Computed values

rVV10 gives NiO in Fm-3m an aggregate shear modulus of 76.9 GPa, a Young's modulus (isotropic average) of 204 GPa, an isotropic Poisson's ratio of 0.324, a C11 of 337 GPa, a C12 of 120 GPa and a C13 of 120 GPa. In the lab, it shows a shear modulus of 84 GPa (298 K, fully dense), a Young's modulus of 220 GPa (298 K, fully dense), a Poisson's ratio of 0.28 (single crystal, 298 K), a C11 of 270 GPa and a C12 of 125 GPa (298 K, ultrasonic).
r2SCAN0 gives zinc-blende CdSe in F-43m an aggregate shear modulus of 16.5 GPa, a Young's modulus (isotropic average) of 45.1 GPa, an isotropic Poisson's ratio of 0.362, a C11 of 67.0 GPa, a C12 of 48.2 GPa and a C13 of 48.2 GPa. Measurements on CdSe (F-43m) find a Young's modulus of 53 GPa (film, on GaSb (211)B substrate, nanoindentation). Measurements on CdSe (P63mc) find a shear modulus of 15.3 GPa and a Poisson's ratio of 0.37.
vdW-DF2 predicts that perovskite potassium zinc fluoride has an aggregate shear modulus of 32.3 GPa, a Young's modulus (isotropic average) of 83.9 GPa, an isotropic Poisson's ratio of 0.300, a C11 of 115 GPa, a C12 of 47.2 GPa and a C13 of 47.2 GPa. In the lab, it shows a shear modulus of 39.2 GPa (cubic perovskite, 295 K, Hill average of measured single-crystal elastic constants, ultrasonic pulse), a Poisson's ratio of 0.289 (perovskite, 295 K, Hill average of measured single-crystal constants, ultrasonic pulse), a C11 of 134.5 GPa and a C12 of 52.7 GPa.
r2SCAN+rVV10 predicts that cubic GaV4S8 in F-43m has an aggregate shear modulus of 52.8 GPa, a Young's modulus (isotropic average) of 132 GPa, an isotropic Poisson's ratio of 0.246, a C11 of 144 GPa, a C12 of 57.3 GPa and a C13 of 57.3 GPa.
RPBE gives PbBrF in P4/nmm (remark: it relaxed far from the starting structure) an aggregate shear modulus of 4.55 GPa, a Young's modulus (isotropic average) of 11.4 GPa, an isotropic Poisson's ratio of 0.258, a C11 of 43.5 GPa, a C12 of 14.1 GPa and a C13 of 1.3 GPa.
r2SCANh gives rock-salt lithium bromide in Fm-3m an aggregate shear modulus of 18.4 GPa, a Young's modulus (isotropic average) of 45.2 GPa, an isotropic Poisson's ratio of 0.227, a C11 of 47.4 GPa, a C12 of 17.7 GPa and a C13 of 17.7 GPa. When it is measured, the shear modulus is 15.06 GPa (rock salt, 295 K, Hill average of single-crystal elastic constants, ultrasonic pulse), the Young's modulus is 37.67 GPa (NaCl structure, polycrystal, 298 K, Voigt-Reuss-Hill average of single-crystal constants, from single-crystal elastic constants), the Poisson's ratio is 0.256 (298 K, isotropic value quoted from compiled elastic data), the C11 is 39.4 GPa (single crystal, 298 K) and the C12 is 18.8 GPa (single crystal, 298 K).
HSE06+D3 gives LiCAF (LiCAF) an aggregate shear modulus of 40.0 GPa, a Young's modulus (isotropic average) of 102 GPa, an isotropic Poisson's ratio of 0.276, a C11 of 127 GPa, a C12 of 47.0 GPa and a C13 of 54.9 GPa. In experiments on it, the Young's modulus is 96 GPa (trigonal, 300 K).
vdW-DF3-opt2 predicts that gamma-Ni31Si12 has an aggregate shear modulus of 67.3 GPa, a Young's modulus (isotropic average) of 182 GPa, an isotropic Poisson's ratio of 0.355, a C11 of 312 GPa, a C12 of 172 GPa and a C13 of 152 GPa. Experiment gives Ni31Si12 (P321) a Young's modulus of 177 GPa (average in polycrystalline thin film).
revPBE gives γ-copper(I) chloride an aggregate shear modulus of 11.2 GPa, a Young's modulus (isotropic average) of 30.9 GPa, an isotropic Poisson's ratio of 0.372, a C11 of 48.7 GPa, a C12 of 36.1 GPa and a C13 of 36.1 GPa. In the lab, it shows a shear modulus of 8.78 GPa (zincblende, Hill average from single-crystal stiffnesses, ultrasonic pulse), a Young's modulus of 24.8 GPa, a Poisson's ratio of 0.396 (zincblende, Hill average from single-crystal stiffnesses, ultrasonic pulse), a C11 of 47 GPa (sphalerite, 300 K) and a C12 of 36.3 GPa (single crystal, 300 K).
optB88-vdW predicts that D03 triiron silicide has an aggregate shear modulus of 94.5 GPa, a Young's modulus (isotropic average) of 248 GPa, an isotropic Poisson's ratio of 0.312, a C11 of 292 GPa, a C12 of 184 GPa and a C13 of 184 GPa. When it is measured, the shear modulus is 88 GPa (experimental value quoted from Rausch and Kayser), the Young's modulus is 203.07 GPa, the C11 is 232 GPa (single crystal, 293 K, ultrasonic) and the C12 is 156 GPa (single crystal, 293 K, ultrasonic).
BEEF-vdW gives tetragonal holmium orthovanadate in I4_1/amd an aggregate shear modulus of 51.3 GPa, a Young's modulus (isotropic average) of 136 GPa, an isotropic Poisson's ratio of 0.320, a C11 of 227 GPa, a C12 of 42.2 GPa and a C13 of 80.2 GPa. When HoVO4 (I41/amd) is measured, the C11 is 246.4 GPa.
B3LYP gives zircon-type dysprosium vanadate an aggregate shear modulus of 53.8 GPa, a Young's modulus (isotropic average) of 142 GPa, an isotropic Poisson's ratio of 0.323, a C11 of 242 GPa, a C12 of 43.9 GPa and a C13 of 86.0 GPa. In experiments on DyVO4 (I41/amd), the C11 is 242 GPa (tetragonal I4_1/amd, 298 K, Brillouin scattering) and the C12 is 50 GPa (tetragonal I4_1/amd, 298 K, Brillouin scattering).
BLYP predicts that cubic spinel germanium nitride has an aggregate shear modulus of 147 GPa, a Young's modulus (isotropic average) of 349 GPa, an isotropic Poisson's ratio of 0.186, a C11 of 308 GPa, a C12 of 124 GPa and a C13 of 124 GPa. Experimentally, it has a shear modulus of 141 GPa (γ, spinel, nanoindentation).
r2SCAN meta-GGA gives rhombohedral antimony an aggregate shear modulus of 24.6 GPa, a Young's modulus (isotropic average) of 59.4 GPa, an isotropic Poisson's ratio of 0.209, a C11 of 96.4 GPa, a C12 of 25.2 GPa and a C13 of 19.6 GPa. As measured, it has a shear modulus of 19.3 GPa, a Young's modulus of 77.9 GPa (298 K), a Poisson's ratio of 0.251, a C11 of 99 GPa (rhombohedral A7, single crystal), a C12 of 30.9 GPa (295 K, quoted from Pace et al.) and a C13 of 26.1 GPa (trigonal, single crystal, 298 K, adiabatic).
AM05 predicts that ZnWO4 in P2/c has an aggregate shear modulus of 49.6 GPa, a Young's modulus (isotropic average) of 134 GPa, an isotropic Poisson's ratio of 0.348, a C11 of 224 GPa, a C12 of 99.4 GPa and a C13 of 116 GPa.
rVV10 predicts that cubic europium titanate has an aggregate shear modulus of 100 GPa, a Young's modulus (isotropic average) of 254 GPa, an isotropic Poisson's ratio of 0.264, a C11 of 331 GPa, a C12 of 103 GPa and a C13 of 103 GPa. In experiments on EuTiO3 (Pm-3m), the Young's modulus is 280 GPa (from the resonant ultrasound elastic moduli of Li et al.), the C11 is 307.2 GPa (cubic perovskite, single crystal, 288 K, resonant ultrasound spectroscopy) and the C12 is 107.1 GPa (at 288 K, by resonant ultrasound spectroscopy, on a single crystal).
vdW-DF3-opt2 predicts that perovskite calcium stannate has an aggregate shear modulus of 80.7 GPa, a Young's modulus (isotropic average) of 206 GPa, an isotropic Poisson's ratio of 0.275, a C11 of 282 GPa, a C12 of 94.5 GPa and a C13 of 112 GPa. In experiments on it, the shear modulus is 88 GPa (powder, ultrasonic interferometry).
GGA-PBEsol predicts that monoclinic copper germanium sulfide has an aggregate shear modulus of 36.3 GPa, a Young's modulus (isotropic average) of 95.4 GPa, an isotropic Poisson's ratio of 0.315, a C11 of 148 GPa, a C12 of 60.6 GPa and a C13 of 51.9 GPa.
optB86b-vdW predicts that potassium chloride has an aggregate shear modulus of 10.5 GPa, a Young's modulus (isotropic average) of 26.7 GPa, an isotropic Poisson's ratio of 0.274, a C11 of 49.2 GPa, a C12 of 4.9 GPa and a C13 of 4.9 GPa. As measured, it has a shear modulus of 9.4 GPa (295 K, Voigt-Reuss-Hill average of measured elastic constants), a Young's modulus of 25 GPa (cubic, polycrystal, 293 K), a Poisson's ratio of 0.28 (298 K, adiabatic, Hill average of single-crystal elastic constants, ultrasonic), a C11 of 40.95 GPa (adiabatic) and a C12 of 6.9 GPa (sylvite, single crystal, 298 K).
HSEsol predicts that K2Hg(CN)4 in Fd-3m has an aggregate shear modulus of 3.67 GPa, a Young's modulus (isotropic average) of 10.3 GPa, an isotropic Poisson's ratio of 0.396, a C11 of 22.9 GPa, a C12 of 13.3 GPa and a C13 of 13.3 GPa.
r2SCAN meta-GGA predicts that rhombohedral BiFeO3 in R3c has an aggregate shear modulus of 39.5 GPa, a Young's modulus (isotropic average) of 106 GPa, an isotropic Poisson's ratio of 0.341, a C11 of 226 GPa, a C12 of 122 GPa and a C13 of 48.6 GPa. In experiments on it, the C11 is 215 GPa (by acoustic pump-probe spectroscopy, on a single crystal).
rev-vdW-DF2 gives A15 V3Si in Pm-3n an aggregate shear modulus of 45.9 GPa, a Young's modulus (isotropic average) of 128 GPa, an isotropic Poisson's ratio of 0.395, a C11 of 237 GPa, a C12 of 185 GPa and a C13 of 185 GPa. Experimentally, V3Si (Pm-3n) has a Young's modulus of 213 GPa (ultrasonic), a Poisson's ratio of 0.298, a C11 of 233.6 GPa (A15, single crystal, 77 K) and a C12 of 151 GPa (single crystal, 77 K, ultrasonic).
revPBE predicts that monoclinic HfB2O5 in P2_1/c has an aggregate shear modulus of 127 GPa, a Young's modulus (isotropic average) of 317 GPa, an isotropic Poisson's ratio of 0.246, a C11 of 368 GPa, a C12 of 124 GPa and a C13 of 90.7 GPa.
B3LYP predicts that indium arsenide has an aggregate shear modulus of 28.8 GPa, a Young's modulus (isotropic average) of 72.2 GPa, an isotropic Poisson's ratio of 0.254, a C11 of 74.9 GPa, a C12 of 35.8 GPa and a C13 of 35.8 GPa. When it is measured, the shear modulus is 29.5 GPa (isotropic average of measured elastic constants), the Young's modulus is 76 GPa (polycrystal), the Poisson's ratio is 0.282 (isotropic average of measured elastic constants), the C11 is 83.29 GPa (zincblende, 298 K, n-type, ultrasound) and the C12 is 45.26 GPa (zinc blende, 300 K).
OFR2 gives orthorhombic cobalt monophosphide in Pnma an aggregate shear modulus of 118 GPa, a Young's modulus (isotropic average) of 296 GPa, an isotropic Poisson's ratio of 0.257, a C11 of 369 GPa, a C12 of 138 GPa and a C13 of 125 GPa.
vdW-DF-cx predicts that half-Heusler ZrCoSb has an aggregate shear modulus of 83.7 GPa, a Young's modulus (isotropic average) of 211 GPa, an isotropic Poisson's ratio of 0.263, a C11 of 291 GPa, a C12 of 77.3 GPa and a C13 of 77.3 GPa. In the lab, it shows a Young's modulus of 207 GPa (half-Heusler, polycrystal, spark plasma sintered, PEM).
optB88-vdW gives D024 TiNi3 an aggregate shear modulus of 96.2 GPa, a Young's modulus (isotropic average) of 248 GPa, an isotropic Poisson's ratio of 0.290, a C11 of 336 GPa, a C12 of 135 GPa and a C13 of 117 GPa.
HSE06 hybrid DFT predicts that zinc-blende boron phosphide has an aggregate shear modulus of 175 GPa, a Young's modulus (isotropic average) of 394 GPa, an isotropic Poisson's ratio of 0.123, a C11 of 366 GPa, a C12 of 78.2 GPa and a C13 of 78.2 GPa. In the lab, it shows a shear modulus of 136 GPa, a Young's modulus of 324 GPa, a Poisson's ratio of 0.19, a C11 of 315 GPa (cubic, single crystal, 298 K) and a C12 of 100 GPa (zincblende, 298 K, Brillouin scattering).
r2SCAN0 gives cubic Laves phase HfV2 an aggregate shear modulus of 75.6 GPa, a Young's modulus (isotropic average) of 187 GPa, an isotropic Poisson's ratio of 0.237, a C11 of 225 GPa, a C12 of 56.8 GPa and a C13 of 74.3 GPa. In experiments on HfV2 (Fd-3m), the Poisson's ratio is 0.37 (300 K, ultrasonic), the C11 is 128 GPa (Laves C15, 200 K) and the C12 is 102 GPa (Laves C15, 200 K).
BLYP gives Mn3O4 in I41/amd an aggregate shear modulus of 45.4 GPa, a Young's modulus (isotropic average) of 119 GPa, an isotropic Poisson's ratio of 0.311, a C11 of 244 GPa, a C12 of 73.9 GPa and a C13 of 72.5 GPa.
BLYP gives alpha-aluminum oxyhydroxide an aggregate shear modulus of 103 GPa, a Young's modulus (isotropic average) of 244 GPa, an isotropic Poisson's ratio of 0.188, a C11 of 271 GPa, a C12 of 90.2 GPa and a C13 of 52.8 GPa. Experimentally, AlO(OH) (Pnma) has a shear modulus of 117.2 GPa (by Brillouin spectroscopy, on a single crystal).
r2SCAN meta-GGA predicts that pyrochlore Y2Ti2O7 in Fd-3m has an aggregate shear modulus of 110 GPa and a Young's modulus (isotropic average) of 280 GPa.